r2SCAN meta-GGA gives Hf3Se4 (P63/m, No. 176) a volume of 24.3 Å³/atom. r2SCAN meta-GGA gives Be3Se4Zn (P-43m, No. 215) a volume of 18.5 Å³/atom. As measured, LaN (Fm-3m) has a bulk modulus of 135.5 GPa (powder, high-pressure XRD). the RPA on the bulk modulus (on r²SCAN's orbitals) predicts that rocksalt lanthanum nitride has a bulk modulus by the RPA of 134.1 GPa. r2SCAN meta-GGA gives Sc4Ni3Si (Amm2) a magnetic moment of 0.00 μB/atom.